Simulation summary

Experiment gives ZrPbO3 (Pbam) a volume of 14.27 Å³/atom (100 K, diffraction).
Task: estimate the HSE06 result for cubic ZrPbO3.
Answer: average volume per atom 14 Å3/atom

Task: estimate the r²SCAN result for Hf2Mn3Ni (space group R-3m).
Answer: calculated E_gap 0.0 eV

Task: estimate the r²SCAN result for the (101) surface plane of Zn2CdO3 (space group Cc, no. 9).
Answer: E_surf 1.0 J m⁻²

Task: estimate the r²SCAN result for Ba5P4 (space group Cmce, no. 64).
Answer: calculated density 4.55 g/cc, energy above the convex hull of competing phases -13 meV atom⁻¹ and E_coh 3.91 eV per atom

Task: estimate the r²SCAN result for the (30-1) surface plane of Be2Ge2As3P (space group C2, no. 5).
Answer: E_surf 1.0 J m⁻²

Task: estimate the r²SCAN+U result for orthorhombic VSmO3.
Answer: E_form -3.3 eV per atom

Q: What does r²SCAN give for FeTc2Si (space group Fm-3m, no. 225)?
A: The G is 126 GPa and the Young's modulus E is 326 GPa.

Task: estimate the r²SCAN result for FeCo3 (space group Pm-3m).
Answer: G 68 GPa and Young's modulus E 182 GPa